Calculated properties

At the PBEsol level, SrZnSb2 [Pnma] shows an E_f of -0.58 eV atom⁻¹.

According to r2SCAN, ordered GaP0.6As0.4(100) surface [C2] (t_film = 8.7 Å) has a specific surface energy of 1.25 J/m².

According to MS-B86bl, tantalum replacing titanium (12-fold site) in Co2Ti5 [P-1] (site fraction 1/20) has a DOS within ~0.4 eV of EF of 0.952 states/eV per atom.

At the PBEsol level, the (010) surface of YSc2Hf3N6 [C2/m] (4.8 Å film) shows a DOS within ~0.2 eV of EF of 0.441 states/eV per atom.

At the r²SCAN+rVV10 level, neutral antisite tungsten on the molybdenum sublattice (site 2 of 2) in Mo2NbSe8W [Cm] (24-atom host supercell, chemical potentials taken from the elemental phases) shows a formation enthalpy of 0.43 eV.

According to MACE-MPA-0 (machine-learned potential), Al4GaLa3O14Sn [C2] has an E_f of -3.06 eV atom⁻¹.

At the r2SCAN level, neutral antisite cobalt on the silicon sublattice in ThCr2Si2-type Co2LaSi2 (25-atom host supercell, chemical potentials taken from the elemental phases) shows a formation enthalpy of 2.60 eV.

According to HSE06, a neutral native rhodium interstitial in As2Rh2Y [P4/nmm] (periodic cell with 30 atoms) has a DOS within ~0.4 eV of EF of 0.399 states/eV per atom.

At the DD-r²SCANH level, AlBrS [C2/m] shows a computed largest energy gap near the Fermi level of 5.604 eV and a computed E_gap (HOMO-LUMO) of 5.604 eV.

According to r2SCAN, BiPd9Sn2 [P4/mmm] has an E_f of -0.42 eV atom⁻¹.

According to SCAN+rVV10, niobium replacing tantalum (4-fold site) in S7Ta2TeW2 [P1] (site fraction 1/4) (remark: doubtful: it includes the strain energy of another functional's geometry) has an energy of substitution of -0.25 eV.

At the r²SCAN+D3(BJ) level, Cd2MgSe4Zn(11-20) surface [P3m1] (t_film = 8.4 Å) shows an electron affinity (EA) of 3.85 eV.

According to r2SCAN, a neutral gallium vacancy defect (site 2 of 2) in ordered In0.2Ga0.8N [Imm2] (periodic cell with 30 atoms) has a total spin magnetic moment of the cell of 3 μ_B and a max. atomic spin moment ms of 0.665 μ_B.

At the r2SCAN level, Ti3VPd8 [C2/m] shows an E_f of -0.57 eV atom⁻¹.

According to PBEsol, cobalt replacing copper in CuO6Ta2 [Imm2] (site fraction 1/4) has a total spin magnetic moment of the cell of 6 μ_B and a max. atomic spin moment ms of 2.659 μ_B.

According to LAK, cadmium replacing lithium in CaLiSb [Pnma] (site fraction 1/8) (remark: doubtful) has a computed largest energy gap near the Fermi level of 0.303 eV.

According to PET-OMAD-S (machine-learned potential), a neutral rhodium vacancy defect (site 5 of 5) in Rh5W [Amm2] (tungsten-rich, 36 atoms/cell) has a formation enthalpy of 2.02 eV.

At the HSE06 level, P substituting for Se in BaAg2SnS3Se [P1] (1 in 4) shows an energy of substitution of 2.02 eV.

At the LDA level, Al2Ni3Zn(110) surface [P4/mmm] (t_film = 6.1 Å) shows a DOS within ~0.2 eV of EF of 0.425 states/eV per atom.

At the MACE-MPA-0 (machine-learned potential) level, Y5Zn(110) surface [P4/mmm] (t_film = 5.0 Å) shows a specific surface energy of 0.89 J/m².

According to r²SCAN+rVV10+SOC, Cl2Ni [P6_3mc] has a harmonic average of the effective mass of holes over crystal directions of 1.176 m_e, a max. atomic spin moment ms of 1.566 μ_B and a maximum absolute local orbital moment of 0.078 μ_B. In experiments on Cl2Ni (R-3m), the ordered moment is 2.11 μB (for Ni).

According to r2SCAN, CsKNa2Te2(11-20) surface [P-3m1] (t_film = 10.7 Å) has an electron affinity (EA) of 1.79 eV.

According to MS0, As substituting for Si in sillimanite (Al2SiO5) [Pnma] (1 in 4) has a total spin magnetic moment of the cell of 1 μ_B and a max. atomic spin moment ms of 0.222 μ_B.

According to r2SCAN, a substitutional beryllium impurity in hcp Co [P6_3/mmc] (site fraction 1/36) has an energy of substitution of 0.04 eV.

According to HSE06, gold replacing vanadium in L12 Co3V (site fraction 1/8) has a DOS within ~0.4 eV of EF of 0.394 states/eV per atom.

According to PBEsol, NSc2 [R-3m] has an atomic volume of 15.7 Å3/atom.

At the r2SCAN level, BNaO4Ti(100) surface [I-4] (t_film = 12.3 Å) shows an ionization potential (IP) of 5.27 eV.

At the r2SCAN level, L10 CdPd(110) surface (t_film = 10.6 Å) shows a work function φ of 4.22 eV.

At the PBEsol+DMFT level, TiTa6W [Pm-3] shows a long-time d-shell moment in the paramagnet (maximum over sites) of 0.119 μ_B, a max. instantaneous d moment of 1.586 μ_B and a mass enhancement m*/m of 1.027.

According to r2SCAN, C substituting for N (site 4 of 6) in Sc2In3AlN6 [Pmm2] (1 in 12) has a computed largest energy gap near the Fermi level of 1.021 eV and a computed E_gap (HOMO-LUMO) of 0.000 eV.

According to optB88-vdW, a neutral copper vacancy defect (11-fold site) in Cu2Te [C2/m] (periodic cell with 24 atoms) has a DOS within ~0.4 eV of EF of 0.268 states/eV per atom.

According to MACE-MPA-0+D3(BJ) (machine-learned potential), orthorhombic perovskite CaO3Ti has an atomic volume of 11.2 Å3/atom. In experiments on CaO3Ti (Pnma), the volume is 11.17 Å³/atom (298 K, diffraction).